First-principles data

Within GAM, La2Zn2AsSbO2 (P4mm) ((001) plane strained biaxially by +2.4%) (remark: without LO-TO splitting) is found to have a highest phonon wavenumber at q = 0 (without LO–TO splitting) of 348 cm⁻¹.
Within HSE, KAgHfF6 (P312) (remark: without LO-TO splitting) is found to have a highest phonon wavenumber at q = 0 (without LO–TO splitting) of 576 cm⁻¹.
CsAgCdO2 (C2/m) was studied in HSE (remark: without LO-TO splitting), where its highest phonon wavenumber at q = 0 (without LO–TO splitting) equals 522 cm⁻¹.
Within N12, HfAlSi (P3_212) (remark: without LO-TO splitting) is found to have a highest phonon wavenumber at q = 0 (without LO–TO splitting) of 334 cm⁻¹.
TiNiGe (P-62m) was studied in MACE-MPA-0 (machine-learned potential) (remark: without LO-TO splitting), where its highest phonon wavenumber at q = 0 (without LO–TO splitting) equals 290 cm⁻¹.
Within GGA-PBEsol, InAlPSb (R3m) (+1.2% [1-100] uniaxial strain) (remark: doubtful: differences from other cells or methods may come from unequal k-meshes, smearings or other settings; without LO-TO splitting) is found to have a highest phonon wavenumber at q = 0 (without LO–TO splitting) of 419 cm⁻¹.
Within GGA-PBEsol, BaRu2GeP (I4mm) (remark: without LO-TO splitting) is found to have a highest phonon wavenumber at q = 0 (without LO–TO splitting) of 380 cm⁻¹.
Within HISS, YNbN2 (P6_3/mmc) (ε_biax = +4.5% in the (0001) plane, all other strains zero) (remark: without LO-TO splitting) is found to have a highest phonon wavenumber at q = 0 (without LO–TO splitting) of 663 cm⁻¹.
TaNiGa (F-43m) (ε_biax = +2% in the (001) plane, all other strains zero) was studied in optB88-vdW (remark: without LO-TO splitting), where its highest phonon wavenumber at q = 0 (without LO–TO splitting) equals 246 cm⁻¹.
SrZrSi2O7 (C2) was studied in r²SCAN (remark: without LO-TO splitting), where its highest phonon wavenumber at q = 0 (without LO–TO splitting) equals 979 cm⁻¹.
CdHg3S3Te (Pmn2_1) was studied in PET-OMat-S+D3(BJ) (machine-learned potential) (remark: without LO-TO splitting), where its highest phonon wavenumber at q = 0 (without LO–TO splitting) equals 274 cm⁻¹.
Within GGA-PBEsol, Mg4SeTe3 (I-42m) (remark: without LO-TO splitting) is found to have a highest phonon wavenumber at q = 0 (without LO–TO splitting) of 290 cm⁻¹.
Within HSE, Si4Ge3Sn (Cm) (remark: without LO-TO splitting) is found to have a highest phonon wavenumber at q = 0 (without LO–TO splitting) of 508 cm⁻¹.
Within r2SCAN+D4, ZnAlBO4 (I-4) ((001) plane strained biaxially by -1.6%) (remark: without LO-TO splitting) is found to have a highest phonon wavenumber at q = 0 (without LO–TO splitting) of 944 cm⁻¹.
Within GGA-PBEsol, Co3InN (Pm-3m) (remark: without LO-TO splitting) is found to have a highest phonon wavenumber at q = 0 (without LO–TO splitting) of 528 cm⁻¹.
Within r²SCAN, TaW3Mo4 (Pmmm) (remark: without LO-TO splitting) is found to have a highest phonon wavenumber at q = 0 (without LO–TO splitting) of 270 cm⁻¹.
tetragonal AGS (+2.4% axial strain along [110] at fixed cross-section) was studied in HSE (remark: without LO-TO splitting), where its highest phonon wavenumber at q = 0 (without LO–TO splitting) equals 353 cm⁻¹. Measurements on unstrained AgGaS2 (I-42d) find a highest zone-centre phonon of 368 cm⁻¹ (a transverse E mode).
Within GGA-PBEsol, IrRh4Al5 (P4/m) (remark: without LO-TO splitting) is found to have a highest phonon wavenumber at q = 0 (without LO–TO splitting) of 388 cm⁻¹.
Within r²SCAN, Y2ZnPt3 (R-3m) (remark: without LO-TO splitting) is found to have a highest phonon wavenumber at q = 0 (without LO–TO splitting) of 245 cm⁻¹.
MgHg2Zn3Se6 (P3m1) was studied in r²SCAN (remark: without LO-TO splitting), where its highest phonon wavenumber at q = 0 (without LO–TO splitting) equals 313 cm⁻¹.
Mg5O2Te3 (I-4m2) was studied in r2SCAN+D4 (remark: without LO-TO splitting), where its highest phonon wavenumber at q = 0 (without LO–TO splitting) equals 477 cm⁻¹.
Within HSE, Pb3SnSTe3 (R3m) (remark: without LO-TO splitting) is found to have a highest phonon wavenumber at q = 0 (without LO–TO splitting) of 185 cm⁻¹.
YNbGe (P4/nmm) was studied in HSE (remark: without LO-TO splitting), where its highest phonon wavenumber at q = 0 (without LO–TO splitting) equals 250 cm⁻¹.
BaAuIn (P-6m2) (fixed BaPdIn cell) was studied in PET-MAD-S 1.6 (machine-learned potential) (remark: without LO-TO splitting), where its highest phonon wavenumber at q = 0 (without LO–TO splitting) equals 160 cm⁻¹.